Melting point: theory against experiment

CsCl-type MgY
- calculated, GGA-PBEsol: 1088 K
- lab: 935 °C, or 1208 K (CsCl type, incongruent, peritectic)
- lab: 950 °C, or 1223 K
- lab: 934 °C, or 1207 K (incongruent (peritectic decomposition))

antifluorite Rb2Se
- calculated, GGA-PBEsol: 911.2 K
- calculated, r²SCAN: 950 K
- lab: 733 °C, or 1006 K (antifluorite)
- lab: 740 °C, or 1013 K

AuGa2 (Fm-3m)
- calculated, GGA-PBEsol: 693 K
- lab: 765 K
- lab: 495 °C, or 768 K (liquidus temperature of 14K blue gold)

C14 MgZn2
- calculated, PET-MAD corrected by r2SCAN, by thermodynamic integration: 915 K
- lab: 589 °C, or 862 K
- lab: 575 °C, or 848 K (congruent)
- lab: 863 K
- lab: 599 °C, or 872 K (congruent)

FeB-type LaSi
- calculated, GGA-PBEsol: 1649 K
- lab: 1893 K (polycrystal, differential thermal analysis)

NaTl-type LiCd (Fd-3m)
- calculated, GGA-PBEsol: 753.1 K
- lab: 822 K

face-centered cubic Pd
- calculated, GGA-PBEsol: 1784 K
- calculated, r²SCAN: 1528 K
- lab: 1550 °C, or 1823 K (fcc)
- lab: 1552 °C, or 1825 K (freezing point)
- lab: 1554 °C, or 1827 K (99.5% purity)
- lab: 1828 K (CRC Handbook value)

D023 HfAl3
- calculated, r²SCAN: 1780 K
- lab: 1863 K (assessed phase diagram)

FeB-type YNi
- calculated, GGA-PBEsol: 1348 K
- lab: 1070 °C, or 1343 K (FeB type)

Nb5Si3 (I4/mcm)
- calculated, PET-MAD corrected by r2SCAN, by thermodynamic integration: 2724 K
- lab: 2480 °C, or 2753 K (β, W5Si3 type, congruent)
- lab: 2484 °C, or 2757 K
- lab: 2440 °C, or 2713 K

rock-salt MgSe
- calculated, r²SCAN: 1748 K
- lab: 1560 K (rock salt)

chalcopyrite CdSnAs2
- calculated, GGA-PBEsol: 611.9 K
- lab: 869 K
- lab: 615 °C, or 888 K